Lattice constant c: theory against experiment

KAg2AsO4 (I-42m)
- calculated, PBEsol: 6.931 Å
- calculated, PBE: 7.209 Å
- calculated, r2SCAN: 6.943 Å
- experiment: 7.082 Å (293 K, diffraction)

NbIr (P4/mmm)
- calculated, PBE0: 3.86 Å
- calculated, HSE06: 3.859 Å
- calculated, PBE: 3.891 Å
- experiment: 3.859 Å (diffraction)
- experiment: 3.861 Å (diffraction)

C14 Laves phase KAu2
- calculated, PBE: 9.85 Å
- experiment: 9.791 Å (diffraction)

Fe2(SeO3)3 (P63/m)
- calculated, r2SCAN: 7.36 Å
- calculated, PBE0: 7.369 Å
- calculated, HSE06: 7.375 Å
- experiment: 7.326 Å (293 K, diffraction)

TiAuAl (P63/mmc)
- calculated, r2SCAN: 5.754 Å
- experiment: 5.829 Å (InNi2 type, annealed at 500 C, quenched, X-ray powder diffraction)

NpNi2Si2 (I4/mmm)
- calculated, PBEsol: 9.613 Å
- experiment: 9.466 Å (ThCr2Si2 type)

YPO4 (I41/amd)
- calculated, PBEsol: 9.506 Å
- experiment: 6.04 Å (xenotime, natural mineral)

YbHCl (P4/nmm)
- calculated, HSE06: 6.925 Å
- experiment: 6.801 Å (powder, Guinier X-ray diffraction)

alpha-SnO (P4/nmm)
- calculated, LDA: 4.656 Å
- calculated, PBE: 5.074 Å
- calculated, PBEsol: 4.749 Å
- experiment: 4.82 Å (B10 or B11 type)
- experiment: 4.816 Å (litharge type (B10))
- experiment: 4.84 Å

Ba8V7O22 (R-3m)
- calculated, r2SCAN: 57.45 Å
- experiment: 57.074 Å (diffraction)

Ba5Co5O14 (P-3m1)
- calculated, r2SCAN: 11.86 Å
- experiment: 11.922 Å (X-ray and neutron diffraction)

Mn7SiO12 (I41/acd)
- calculated, HSE06: 18.66 Å
- calculated, LDA: 18.23 Å
- calculated, PBE: 18.71 Å
- experiment: 18.703 Å (braunite, single crystal, X-ray diffraction)
- experiment: 18.847 Å (braunite, X-ray diffraction)